crystal & symmetry & case & method & result & measured \\
\hline
C14 Ti$_{2}$Ni$_{3}$Si & - & compare: mixture & RPBE & V$_{RPBE}$ 12.97 A^3/atom; formation energy computed using the RPBE functional -0.599 eV per atom; highest RPBE on-site magnetic moment 0.21 Bohr magnetons & - \\
PtTl2 & I4/mcm & compare: mixture & RPBE & V$_{RPBE}$ 24.46 A^3/atom; formation energy computed using the RPBE functional -0.035 eV per atom & volume = 21.58 Å³/atom (diffraction) \\